Computed values

With r²SCAN, we obtain for Cu5AuSn2 (space group Amm2) (-1.5% isotropic strain within the (001) plane) an average volume per atom of 14.9 A^3/atom. With rVV10, we obtain for Al2Te5 (space group C2/c) an average volume per atom of 33.5 A^3/atom. Calculations on V4C3 (space group R-3m) with HSE12+SOC yield an average volume per atom of 9.4 A^3/atom. Calculations on SrSiO3 (space group Pm-3m) (-0.5% isotropic strain within the (001) plane) with rSCAN yield an average volume per atom of 9.8 A^3/atom. Experimentally, unstrained SrSiO3 (C2/c) has a volume of 14.87 Å³/atom (293 K, diffraction). Calculations on CaAgSb (space group Pnma) with r2SCAN+D4+SOC yield an average volume per atom of 24.6 A^3/atom. Experiment gives it a volume of 24.75 Å³/atom (diffraction). Calculations on BaNiGe2 (space group Cmcm) with HISS yield an average volume per atom of 21.4 A^3/atom. With PET-MAD-S 1.6 (machine-learned potential), we obtain for ZrMoCN (space group R3m) an average volume per atom of 11.3 A^3/atom. Calculations on Co2Zn2CdSn (space group Amm2) with MACE-MPA-0 (machine-learned potential) yield an average volume per atom of 17.3 A^3/atom.